{"compound": "orthorhombic MoAgPt", "space_group": "Cmmm, No. 65", "method": "HSE06", "ΘD (elastic) [K]": 307.7}
{"compound": "tetragonal NbPdAg", "space_group": "I4mm, No. 107", "method": "PBEsol", "V/N [Å3/atom]": 16.1}
{"compound": "orthorhombic Sn5Pb3Si2", "space_group": "Imm2, No. 44", "system": "(010) plane strained biaxially by -3%", "method": "SCAN", "V/N [Å3/atom]": 32.3}
{"compound": "Ti10B5CSi4", "space_group": "Pm", "system": "+0.5% uniaxial strain along [100]", "method": "PBEsol", "average DOS within approximately ±0.4 eV of the Fermi level [states/eV per atom]": 0.489, "elastic strain energy [meV atom⁻¹]": 0.093, "stress along the uniaxial loading direction (positive for tension) [GPa]": 0.738}
{"compound": "triclinic C10H18Br2N4S2Sn", "space_group": "P-1, No. 2", "method": "r2SCAN+D3(BJ)", "V/N [Å3/atom]": 11.2, "expt.": "volume 11.75 Å³/atom (293 K, diffraction)"}
{"compound": "trigonal U2PN2", "space_group": "P-3m1, No. 164", "method": "OFR2", "average DOS within approximately ±0.2 eV of the Fermi level [states/eV per atom]": 1.054, "degree of spin polarisation around EF [%]": 86.39, "highest spin moment of any atom [Bohr magnetons]": 1.472, "expt.": "ordered moment 1.7 μB (for U, 4.2 K)"}
{"compound": "orthorhombic Ni3Sb2", "space_group": "Ibam, No. 72", "method": "HSE06", "average DOS within approximately ±0.2 eV of the Fermi level [states/eV per atom]": 0.333}
{"compound": "hexagonal Mo2Cu3Ni3", "space_group": "P-6m2, No. 187", "method": "RPA@r2SCAN", "formation energy per atom [eV/atom]": 0.21}
{"compound": "NiZn2O4", "space_group": "Imma", "system": "-1.5% biaxial strain in the (010) plane", "method": "PBEsol+DMFT", "maximum long-time d-shell magnetic moment in the paramagnetic phase [Bohr magnetons]": 0.310, "maximum equal-time d-shell moment [Bohr magnetons]": 1.235, "ratio of the quasiparticle effective mass to the band mass": 1.268}
{"compound": "tetragonal Y4AlS3", "space_group": "I4/mmm, No. 139", "method": "PET-OMat-S (machine-learned potential)", "lowest zone-centre optic mode frequency (negative when imaginary) [cm^-1]": 97.05}
{"compound": "Ir6GaAl5", "space_group": "Cmmm", "method": "SevenNet-0 (machine-learned potential)", "bulk modulus B0 [GPa]": 236}
{"compound": "monoclinic Al3SiCP2N", "space_group": "Cm, No. 8", "method": "PBEsol", "V/N [Å3/atom]": 14.7}